LiBeP in P4/nmm, #129, +0.75% uniaxial deformation along [001]
functional: HSE06@PBE
computed VBM–CBM gap: 1.8 eV

Pd2PtTeS4Se in P1, #1
functional: HSE06+D3(BJ)
computed VBM–CBM gap: 0.0 eV

Zr4SiSn in I422
functional: r²SCAN
ρ_ab (phonon-limited, 300 K): 38.05 uOhm cm
phonon resistivity ρ_ph parallel to c at T = 300 K: 17.73 uOhm cm
electron-phonon mass enhancement parameter λ: 0.234
electron MFP at 300 K: 8.624 nm

MgAl2O4 spinel, uniaxial strain ∥ [110]: +2%, transverse dimensions constant
functional: HSE
computed minimum vertical band gap: 6.898 eV

CsAuZnTe2 in Cmme
functional: HSE
remark: without LO-TO splitting
ω_max(Γ): 191 cm⁻¹

SnPb2O6 in C2/m, #12
functional: WC
formation energy from the elements: -1.0 eV/atom

Cs2TlInI4 in P2/m
functional: GGA-PBEsol
remark: without LO-TO splitting
ω_max(Γ): 70 cm⁻¹

ordered In0.25Ga0.75As in Cm, #8
functional: optB88-vdW
V/N: 26 A^3/atom

Zr2Rh2AsP in P-4m2
functional: TASK
computed VBM–CBM gap: 1.6 eV

TiNb2CN2 in Amm2, #38
functional: r²SCAN
formation energy from the elements: -1.0 eV/atom

stannite Cu2CdSnS4, at p = 1.5 GPa
functional: r²SCAN
lowest optical-branch frequency at the BZ center (negative for an imaginary mode): 58.52 cm⁻¹

InScO2 in C2/m, #12
functional: GGA-PBEsol
electronic density of states near the Fermi level (within about 0.4 eV): 0.314 states/eV per atom
highest zone-center phonon frequency of the computed cell: 596.0 cm⁻¹

BiSI in C2/m, #12
functional: PET-OMAD-S+D3(BJ) (machine-learned potential)
V/N: 28 A^3/atom
experiment: BiSI (Pnma): volume 29.62 Å³/atom (diffraction)

Ca2MgNP in P4/mmm
functional: HSE
V/N: 19 A^3/atom

BaAg2SnS2Se2 in C2, #5, (001) biaxial strain, ε = +2%
functional: PET-OMat-S+D3(BJ) (machine-learned potential)
remark: without LO-TO splitting
ω_max(Γ): 327 cm⁻¹

Ba2SeH2 in I4/mmm, #139
functional: HISS
C33: 65.82 GPa
C44: 13.97 GPa
polycrystalline Poisson's ratio ν (Hill average): 0.285
polycrystalline longitudinal sound velocity: 3.579 km s⁻¹
isotropic aggregate V_S: 1.962 km s⁻¹
θ_D^el: 225.6 K